| crystal | symmetry | system | observed | theory | remark | calculated Eg (direct) [eV] |
|---|---|---|---|---|---|---|
| Pb2SeTe | I41/amd | (100) surface, 9.4 Å film | bulk PbSe0.5Te0.5 (alloy, Fm-3m): band gap 0.3 eV (300 K, optical gap) | DFT-HSE06 | - | 1.045 |
| In₄AlN₅ | I4̄m2 | (100)-oriented surface, t_film = 6.9 Å | - | DFT-HSE06 | doubtful: the cells may differ in a second way, such as a distortion that only some of them made, so their differences needn't come from the stated change | 1.443 |
| Bi3AsS3 | P21/m | (010) surface, 8.2 Å film | - | DFT-PBEsol | - | 0.659 |
| Pb₃SnSe₄ | I4/mmm | (100)-oriented surface, t_film = 9.1 Å | - | HISS | - | 0.971 |
| MgAgCl₃ | R3̄ | - | - | HISS | - | 5.485 |
| tellurium disulfide | C2 | sheet, 4-layer | - | r2SCAN+D3(BJ) | - | 1.859 |
| In₃Ga₃S₂Te₄ | Cm | - | - | DFT (LDA) | - | 0.817 |
| Cs₂MgI₄ | I4/mmm | (100)-oriented surface, t_film = 8.7 Å | - | DFT-HSE06 | - | 3.818 |
| ScCuOS | P4/nmm | (100)-oriented surface, t_film = 14.4 Å | - | DFT (LDA) | doubtful: the cells may differ in a second way, such as a distortion that only some of them made, so their differences needn't come from the stated change | 1.540 |
| Y₂S₂Se | Immm | - | - | DFT-HSE06 | - | 3.174 |
| Al₅As₃Sb₂ | Imm2 | - | - | HISS | - | 1.581 |
| Pb5STe4 | R-3m | (11-20) surface, 4.5 Å film | - | rSCAN | - | 1.468 |